Calculated properties

r2SCAN+U predicts that Ca3Mn2WO9 [P21/c] has an energy of formation of -2.72 eV per atom.
r2SCAN predicts that lead bismuth oxyiodide (PbBiO2I) [I4mm] has an energy of formation of -1.21 eV per atom.
r2SCAN gives double perovskite Ba2YSbO6 an energy of formation of -2.95 eV per atom.
r2SCAN predicts that Ti2P [Pnma] has an energy of formation of -1.17 eV per atom.
rev-vdW-DF2 predicts that La4Ge2I3 [P-3m1] has an energy of formation of -1.23 eV per atom.
r2SCAN gives HfPd6Sn [Fm-3m] an energy of formation of -0.67 eV per atom.
r2SCAN gives Sr2Ir2Zn [Immm] an energy of formation of -0.36 eV per atom.
r2SCAN predicts that Mg4Nb2O9 [P-3c1] has an energy of formation of -3.00 eV per atom. Experimentally, it has a formation enthalpy of -4424 kJ/mol, or -3.057 eV/atom (powder, DSC heat of reaction of MgO with Nb2O5).
r2SCAN predicts that Mg3FeAl3Ge2 [P-62m] has an energy of formation of -0.12 eV per atom.
r2SCAN predicts that Bi5In2O12 [C2/m] has an energy of formation of -1.27 eV per atom.
PBEsol predicts that LaRuSi3 [I4mm] has an energy of formation of -0.77 eV per atom.
r2SCAN gives Mn3Ag [Pm-3m] an energy of formation of 0.08 eV per atom.
r2SCAN predicts that Nb4CN3 [R-3m] has an energy of formation of -1.01 eV per atom.
r2SCAN predicts that coesite (SiO2) [C2/c] has an energy of formation of -3.01 eV per atom. Measurements on SiO2 (C2/c) find a formation enthalpy of -906 kJ/mol (coesite).
HSE06+D3 gives rock-salt PbTe [Fm-3m] an energy of formation of -0.44 eV per atom. As measured, PbTe (Fm-3m) has a formation enthalpy of -70.7 kJ/mol (298 K).
r2SCAN gives ScHfSb [I4/mmm] an energy of formation of -0.74 eV per atom.
r2SCAN gives Zr2Fe3Si [P63/mmc] an energy of formation of -0.46 eV per atom.
r2SCAN gives Zr6ZnSn [Pm-3] an energy of formation of -0.25 eV per atom.
r2SCAN predicts that Na3GeTaSi3O12 [Cc] has an energy of formation of -2.65 eV per atom.
r2SCAN+rVV10 gives GeAsTe3 [P21/m] an energy of formation of 0.02 eV per atom.
r2SCAN predicts that Ca4Cu3Mn2O4S4 [Ibam] has an energy of formation of -1.89 eV per atom.
r2SCAN gives Y3InS6 [Pnnm] an energy of formation of -1.99 eV per atom.
r2SCAN+rVV10 predicts that Sc2SiS [R-3m] has an energy of formation of -1.45 eV per atom.
r2SCAN gives Pd2SnAs [P21/c] an energy of formation of -0.41 eV per atom.
r2SCAN+rVV10 predicts that Na2GeS3 [P21/c] has an energy of formation of -1.00 eV per atom.
r2SCAN gives NiTa8C4S8 [P-3m1] an energy of formation of -0.99 eV per atom.
PBEsol predicts that Ca3Rh4Ga4 [I-43m] has an energy of formation of -0.66 eV per atom.
r2SCAN predicts that MnNi4 [Cmmm] has an energy of formation of -0.16 eV per atom.
r2SCAN predicts that Li2Ta4O11 [R-3c] has an energy of formation of -2.98 eV per atom.
PBE0 gives S12A7 (Sr12Al14O33) [I-4] an energy of formation of -3.13 eV per atom.
r2SCAN predicts that hexagonal BTO [P63/mmc] has an energy of formation of -3.41 eV per atom. In the lab, BaTiO3 (P4mm) shows a formation enthalpy of -1659.8 kJ/mol, or -3.4405 eV/atom (298 K).
r2SCAN gives La3AlC3 [Pnma] an energy of formation of -0.18 eV per atom.